Calculated properties

1. LaCuS2 (R-3m): HSE06 computed energy gap 3.36 eV
2. MgCd3Te2SSe (Pm): optB88-vdW harmonic average of the effective mass of holes over crystal directions 0.252 m_0
3. La2HfZrN2O4 (C2): PBEsol bulk modulus 180 GPa
4. Ca3AgMg2 (P4/mmm), on the lattice of Ca3AgIn2: r2SCAN electron-phonon resistivity at 300 K 11.3 μΩ-cm
5. rock-salt tin monoarsenide, 1 GPa: PBEsol elastic modulus C44 22.93 GPa, Voigt-Reuss-Hill Poisson ratio ν_VRH 0.297, longitudinal wave velocity of the polycrystalline aggregate 4.274 km/s, aggregate shear-wave velocity V_S 2.295 km/s, θ_D^el 268.1 K [measured: SnAs (Fm-3m) at ambient pressure: Debye temperature 204 K (single crystal, calorimetric, T^3 term of low-temperature specific heat)]
6. Ruddlesden–Popper Sr3Ti2O7, sheared by +1.5% between the [100] and [001] axes: PBEsol strain energy per atom 0.712 meV atom⁻¹, shear stress 1.196 GPa
7. CdZn2S3 (I-4m2), (001)-plane biaxial strain: +3%: PBEsol strain energy per atom 7.805 meV atom⁻¹, ⟨σ_∥⟩ (tension positive) 2.048 GPa
8. NaGaAs (C2/m), (001)-plane biaxial strain: -2%: BEEF-vdW strain energy per atom 4.685 meV atom⁻¹, ⟨σ_∥⟩ (tension positive) -1.450 GPa
9. CsNaSeF6 (P312), (0001)-plane biaxial strain: +2%: r²SCAN+D3(BJ)-ATM relative permittivity ε_r (electronic contribution, averaged over directions) 2.065, long-wavelength refractive index n_∞ averaged over polarisation directions 1.437, refractive index difference n_e − n_o -0.008
10. LaAgZn2 (F-43m): PBEsol+SOC DOS within ~0.2 eV of E_F 0.412 states/eV per atom, mean Fermi velocity ⟨v_F⟩ 4.841 10⁵ m/s
11. PtAg3 (Pm-3m), uniaxial strain ε = +2% along [111]: LDA DOS within ~0.2 eV of E_F 0.322 states/eV per atom, mean Fermi velocity ⟨v_F⟩ 8.639 10⁵ m/s
12. Rb4HCl3 (Cmmm), 2 GPa: M11 computed energy gap 9.28 eV